the Sr-Ag-Sn compound SrAg<sub>2</sub>Sn<sub>3</sub> [P6/mmm] was studied in HSE06 hybrid DFT (remark: without LO-TO splitting), where its highest Γ-point phonon frequency equals 170 1/cm.
Within r2SCAN+rVV10, Ta<sub>2</sub>Nb<sub>2</sub>S<sub>7</sub>Se [P3m1] (remark: without LO-TO splitting) is found to have a highest Γ-point phonon frequency of 409 1/cm.
the rubidium strontium tin sulfide Rb<sub>2</sub>SrSnS<sub>4</sub> [I-42m] (on the lattice of K2SrSnS4) was studied in r2SCAN meta-GGA (remark: without LO-TO splitting), where its highest Γ-point phonon frequency equals 335 1/cm.
the zirconium telluride ZrTe [I4<sub>1</sub>md] was studied in DFT-LDA (remark: without LO-TO splitting), where its highest Γ-point phonon frequency equals 221 1/cm.
the Ba-Sr-Ag compound Ba<sub>2</sub>SrAg [P4mm] was studied in PET-OMAD-S (machine-learned potential) (remark: without LO-TO splitting), where its highest Γ-point phonon frequency equals 99 1/cm.
Within r2SCAN meta-GGA, Rb2NaInBr4 [P2/m] (remark: without LO-TO splitting) is found to have a highest Γ-point phonon frequency of 124 1/cm.
Within r2SCAN meta-GGA, the Pd-Au-In compound Pd<sub>2</sub>AuIn [P4/mmm] (remark: without LO-TO splitting) is found to have a highest Γ-point phonon frequency of 178 1/cm.
Within HSE06 hybrid DFT, the magnesium cadmium zinc oxide MgCdZn<sub>3</sub>O<sub>5</sub> [R3m] (remark: without LO-TO splitting) is found to have a highest Γ-point phonon frequency of 644 1/cm.
the indium sulfide In<sub>2</sub>S [R-3m] was studied in r2SCAN meta-GGA (remark: without LO-TO splitting), where its highest Γ-point phonon frequency equals 190 1/cm.
Within DFT (PBEsol), the Ir-Ag compound IrAg<sub>7</sub> [Fm-3m] (+1.5% biaxial strain in the (001) plane) (remark: without LO-TO splitting) is found to have a highest Γ-point phonon frequency of 192 1/cm.
the scandium gallium nitride Sc<sub>2</sub>Ga<sub>3</sub>N<sub>5</sub> [Imm2] was studied in r2SCAN meta-GGA (remark: without LO-TO splitting), where its highest Γ-point phonon frequency equals 687 1/cm.
Within HSE06 hybrid DFT, the Zn-In-Ga compound ZnInGa<sub>3</sub> [Cm] (remark: without LO-TO splitting) is found to have a highest Γ-point phonon frequency of 222 1/cm.
Within DFT (PBEsol), Ag<sub>2</sub>CuAsS<sub>4</sub> [I-42m] (remark: without LO-TO splitting) is found to have a highest Γ-point phonon frequency of 339 1/cm.
Within DFT (PBEsol), CuInGeS<sub>4</sub> [I-4] (+3% biaxial strain in the (100) plane, other dimensions held) (remark: without LO-TO splitting) is found to have a highest Γ-point phonon frequency of 359 1/cm.
ZrPdSn [F-43m] was studied in PET-OMAD-S (machine-learned potential) (remark: without LO-TO splitting), where its highest Γ-point phonon frequency equals 193 1/cm.
the barium copper aluminum silicide BaCuAlSi<sub>2</sub> [I-4m2] (-0.8% uniaxial strain along [001]) was studied in r2SCAN meta-GGA (remark: without LO-TO splitting), where its highest Γ-point phonon frequency equals 352 1/cm.
ZnTe [P6422] (+1.2% biaxial strain in the (11-20) plane) was studied in bond-order (force field) (remark: doubtful: it relaxed to a cell whose proportions differ from the given one's by over 8%; without LO-TO splitting), where its highest Γ-point phonon frequency equals 248 1/cm. In experiments on unstrained ZnTe (F-43m), the highest zone-centre phonon is 176.8 cm⁻¹ (inelastic neutron scattering at room temperature).
In<sub>2</sub>Ga<sub>2</sub>PAs<sub>3</sub> [R3m] was studied in PET-OMAD-S (machine-learned potential) (remark: without LO-TO splitting), where its highest Γ-point phonon frequency equals 317 1/cm.
SiC [I212121] (at 15 GPa) was studied in DFT (PBEsol) (remark: without LO-TO splitting), where its highest Γ-point phonon frequency equals 976 1/cm. Experiment gives SiC (3C (zinc blende), F-43m) at ambient pressure a highest zone-centre phonon of 797.5 cm⁻¹ (292 K, FTIR reflectance).
TlSbF<sub>4</sub> [C2] was studied in DFT (PBEsol) (remark: without LO-TO splitting), where its highest Γ-point phonon frequency equals 473 1/cm.
Within PET-MAD-S 1.6 (machine-learned potential), Au<sub>2</sub>HgGeTe<sub>4</sub> [I-42m] (+0.5% uniaxial strain along [100]) (remark: without LO-TO splitting) is found to have a highest Γ-point phonon frequency of 201 1/cm.
Within PET-OMAD-S (machine-learned potential), TaW2N3 [R32] (remark: without LO-TO splitting) is found to have a highest Γ-point phonon frequency of 525 1/cm.
Within DFT (PBEsol), the cadmium antimonide CdSb<sub>2</sub> [I4<sub>1</sub>22] (remark: without LO-TO splitting) is found to have a highest Γ-point phonon frequency of 172 1/cm.
Within DFT-LDA, PdAuIn2 [P-3m1] (+3% biaxial strain in the (0001) plane, other dimensions held) (remark: without LO-TO splitting) is found to have a highest Γ-point phonon frequency of 193 1/cm.